Computed values

Li2BaGa2 (I4/mmm)
functional: PET-OMAD-S (machine-learned potential)
volume: 23.2 A^3/atom

ordered AlP0.5As0.25Sb0.25 (#25), ε_[010] = -2%, uniaxial
functional: PBEsol
volume: 22.8 A^3/atom

NbWV2O8 (#10), ε_[100] = +1.5%, uniaxial
functional: MACE-MPA-0 (machine-learned potential)
volume: 11.7 A^3/atom

ordered TaMoGe0.5Si3.5 (#99)
functional: PBE
volume: 14.4 A^3/atom

TiSi2 (#71)
functional: r2SCAN
volume: 13.9 A^3/atom
experimental value: TiSi2 (Fddd): volume 14.14 Å³/atom (diffraction)

Ti3Co3Ge2Si (P-6), +2% biaxial strain in the (0001) plane
functional: r2SCAN
volume: 13.5 A^3/atom

MnRhHg2 (#225), 3 GPa
functional: PBE
remark: doubtful
volume: 17.2 A^3/atom

La2Zr2O7 pyrochlore, ε_[001] = +3%, uniaxial
functional: r2SCAN
volume: 14.5 A^3/atom
experimental value: unstrained La2Zr2O7 (Fd-3m): volume 14.35 Å³/atom (diffraction)

zincblende CdS (#216), 4 GPa
functional: LDA
volume: 22.6 A^3/atom
experimental value: CdS (F-43m) at ambient pressure: volume 24.81 Å³/atom (diffraction)

wurtzite MgTe (#186), (10-10) in-plane biaxial strain of -3%
functional: PET-MAD-S 1.6 (machine-learned potential)
volume: 32.8 A^3/atom
experimental value: unstrained MgTe (P63mc): volume 33.00 Å³/atom (diffraction)

InGa2Al2Sb5 (Imm2), -2% biaxial strain in the (100) plane
functional: MACE-MPA-0 (machine-learned potential)
volume: 30.2 A^3/atom

ZrSi2N4 (I-42d)
functional: MACE-MPA-0 (machine-learned potential)
volume: 10.8 A^3/atom

Sc5Al2N7 (#12)
functional: SevenNet-l3i5 (machine-learned potential)
volume: 10.7 A^3/atom

Ta2NbN3 (P-62m)
functional: r2SCAN
volume: 11.5 A^3/atom

ZnGeNAs (#156), 5 GPa
functional: PBEsol
volume: 16.0 A^3/atom

Te (#221)
functional: MS2
volume: 30.8 A^3/atom
experimental value: Te (P3221): volume 33.77 Å³/atom (diffraction)

CoPdNi2 (#12), ε_[100] = -1%, uniaxial
functional: PBE
volume: 12.1 A^3/atom

tetra-auricupride (AuCu)
functional: CHGNet 0.3.0 (machine-learned potential)
volume: 15.0 A^3/atom
experimental value: volume 14.39 Å³/atom (diffraction)

2H-SiC, initialized in the wurtzite phase
functional: PBEsol+D3(BJ)
volume: 10.3 A^3/atom
experimental value: volume 10.34 Å³/atom (diffraction)

Cr2WHfN4 (P3m1), -3% biaxial strain in the (0001) plane
functional: SevenNet-l3i5 (machine-learned potential)
volume: 9.4 A^3/atom

PdAu7 (#65)
functional: EAM (force field)
volume: 16.7 A^3/atom

LaB2C2 (#127), ε_[110] = +1.5%, uniaxial
functional: PBEsol
volume: 11.4 A^3/atom
experimental value: unstrained LaB2C2 (P4/mbm): volume 11.55 Å³/atom (diffraction)

MgTiO3 (#140)
functional: rigid-ion Morse (force field)
volume: 10.6 A^3/atom
experimental value: MgTiO3 (R-3): volume 10.26 Å³/atom (diffraction)

Sn3SiGe4 (P3m1)
functional: PBEsol
volume: 26.7 A^3/atom